Computed values

At the PET-MAD-S 1.6 (machine-learned potential) level, NbSiC₂ in No. 156 (remark: without LO-TO splitting) shows a highest optical phonon frequency at Γ of 826 cm⁻¹.
When TiMgO3 (R-3) is measured, the volume is 10.25 Å³/atom (diffraction). At the DFT-PBE level, geikielite (TiMgO₃) shows an average volume per atom of 11 A^3/atom.
According to DFT (r2SCAN), GaBAsSb in No. 160 (+1.6% equibiaxial strain in (0001)) has an average volume per atom of 21 A^3/atom.
As measured, Li2O (Fm-3m) at ambient pressure has a Young's modulus of 140 GPa (ceramic), a C11 of 202 GPa (300 K, inelastic neutron scattering), a C12 of 25 GPa and a C44 of 59 GPa (300 K, inelastic neutron scattering). At the DFT-PBEsol level, alpha-Li₂O (P = 2.5 GPa) shows a Hill-averaged shear modulus GH of 77.01 GPa, an E_Hill of 181.5 GPa, an elastic stiffness coefficient c11 of 222.5 GPa, an elastic stiffness coefficient c12 of 29.70 GPa and an elastic stiffness coefficient c44 of 66.25 GPa.
According to DFT-PBEsol, GaInN2 in P3m1 has a Debye temperature ΘD from the average sound velocity of 460.5 K.
Measurements on unstrained ZnS (cubic, F-43m) find a hole mobility of 0.001 m²/(V s) (298 K). Measurements on unstrained ZnS (sphalerite, F-43m) find an electron mobility of 160 cm²/(V s) (Hall mobility, synthetic). At the PBEsol on HSE06 bands with spin–orbit coupling level, zinc-blende ZnS in F-43m (-1% biaxial strain in the (001) plane) shows an electron mobility averaged over all directions at 300 K of 468.8 cm² V⁻¹ s⁻¹, a μn (∥ strain plane, avg., 300 K) of 468.3 cm² V⁻¹ s⁻¹, an out-of-plane electron mobility at 300 K under in-plane strain of 469.9 cm² V⁻¹ s⁻¹, an orientation-averaged mobility of holes at 300 K of 56.59 cm² V⁻¹ s⁻¹, a hole mobility at 300 K averaged over directions in the strained plane of 58.51 cm² V⁻¹ s⁻¹ and a mobility of holes along the normal to the strained plane at T = 300 K of 52.74 cm² V⁻¹ s⁻¹.
According to GLLB-SC, MgBeSe₂ (magnesium beryllium selenide) in No. 156 has a CBM effective mass of 0.24 m₀.
At the DFT-PBEsol level, AlIn₂SbAs₂ in No. 119 (remark: without LO-TO splitting) shows a highest optical phonon frequency at Γ of 324 cm⁻¹.
At the DFT-PBEsol level, LiPt₂ intermetallic in No. 227 (remark: doubtful) shows a N(E) within ~0.2 eV of EF of 0.384 states/eV per atom.
At the DFT-PBEsol level, Ta3MoC2 in P3m1 shows an elastic stiffness coefficient c33 of 511.8 GPa, an elastic stiffness coefficient c44 of 128.6 GPa, an unscreened plasma energy averaged over polarisation directions of 4.179 eV, an ωp (basal plane) of 4.032 eV, a Drude ħω_p (c-axis component) of 4.460 eV and a direction-averaged ρλ of 16.91 10⁻¹⁶ Ω m².
According to LDA (VWN), delta-Al3Ni2 in P-3m1 has a N(E) within ~0.2 eV of EF of 0.259 states/eV per atom.
As measured, unstrained CaMg2Sb2 (P-3m1) has a volume of 28.51 Å³/atom (diffraction). At the PET-OMat-S (machine-learned potential) level, CaMg₂Sb₂ (calcium magnesium antimonide) in No. 164 (-1.5% equibiaxial strain in (0001)) shows an average volume per atom of 28 A^3/atom.
At the DFT-PBEsol level, ordered Ba₀.₇₅Sr₀.₂₅Cl₂ in No. 221 shows an orientationally averaged effective hole mass (harmonic average) of 1.111 m₀, a Hill-averaged shear modulus GH of 13.42 GPa, an E_Hill of 35.65 GPa, a highest zone-center phonon frequency of the computed cell of 196.7 cm⁻¹, an energy relative to the composition-weighted average of SrCl₂ and BaCl₂ in their Fm-3m forms of 4.812 meV atom⁻¹ and a VRH Poisson's ratio of 0.329.
Measurements on unstrained Li3Sb (β, Fm-3m) find a band gap of 1.25 eV. According to GW (G0W0 from LDA), Li3Sb in Fm-3m (+3.6% shear strain between [001] and [110]) has a calculated band gap of 1.2 eV.
At the DFT-PBEsol level, CaPb₃ intermetallic in No. 221 (remark: without LO-TO splitting) shows a highest optical phonon frequency at Γ of 154 cm⁻¹.
At the PET-MAD-S 1.6 (machine-learned potential) level, AuPd₂In intermetallic in No. 164 shows an E_f of -0.3 eV/atom.
At the DFT-PBEsol level, GaB₂N₂P in No. 119 shows a bulk modulus of 214 GPa.
At the DFT-PBEsol level, KYSe₂ (potassium yttrium selenide) in No. 166 shows a lowest Γ-point phonon frequency excluding acoustic modes (imaginary reported as negative) of 101.2 cm⁻¹, an average lattice thermal conductivity at 300 K of 4.422 W/m·K, a phonon thermal conductivity κph in the plane normal to c at 300 K of 5.473 W/m·K, a phonon thermal conductivity along the c-axis at 300 K of 2.321 W/m·K and an isotropic average of the lattice thermal conductivity tensor at 300 K in the absence of isotopic disorder of 4.536 W/m·K.
Experimentally, Ag (Fm-3m) at ambient pressure has a band gap of 0 eV (a metal, no gap). At the SCC-DFTB (tight binding) level, Ag in No. 225 (P = 3 GPa) shows a calculated band gap of 0.0 eV.
As measured, PbTiO3 (tetragonal perovskite type, P4mm) at ambient pressure has a = 3.896, c = 4.136 Å. According to DFT-PBEsol, tetragonal PbTiO3 in P4mm (at 12 GPa) (remark: doubtful) has a unit-cell edge length c of 3.884 Å and a volume strain εV of -8.966 %.
At the optB88-vdW level, B2 CuSc in Pm-3m shows a N(E) within ~0.2 eV of EF of 0.685 states/eV per atom and a ⟨vF⟩ of 4.855 10⁵ m/s.
At the DFT-PBE level, NaTl-type GaLi shows a ⟨vF⟩ of 6.152 10⁵ m/s.
Experiment gives CsBr (CsCl structure, Pm-3m) at ambient pressure a shear modulus of 8.85 GPa (polycrystal, 298 K, Voigt-Reuss-Hill average of single-crystal constants, from single-crystal elastic constants). Experiment gives CsBr (Pm-3m) at ambient pressure a C11 of 30.91 GPa (single crystal, 300 K) and a C12 of 8.41 GPa (single crystal, 300 K, adiabatic, ultrasonic). Experiment gives CsBr (cubic, Pm-3m) at ambient pressure a Young's modulus of 23 GPa (polycrystal, 293 K). According to DFT-PBE, B2 CsBr (P = 4 GPa) has an orientationally averaged effective hole mass (harmonic average) of 0.921 m₀, a Hill-averaged shear modulus GH of 14.96 GPa, an E_Hill of 38.55 GPa, an elastic stiffness coefficient c11 of 47.02 GPa and an elastic stiffness coefficient c12 of 22.03 GPa.
According to r2SCAN+rVV10, Ni2C in I4/mcm has an unscreened plasma energy averaged over polarisation directions of 2.968 eV, an ωp (basal plane) of 3.345 eV, a Drude ħω_p (c-axis component) of 2.012 eV, a direction-averaged ρλ of 21.46 10⁻¹⁶ Ω m², an in-plane ρ0 × λ (⊥ c) of 16.96 10⁻¹⁶ Ω m² and a ρ × λ parallel to the c axis of 45.69 10⁻¹⁶ Ω m².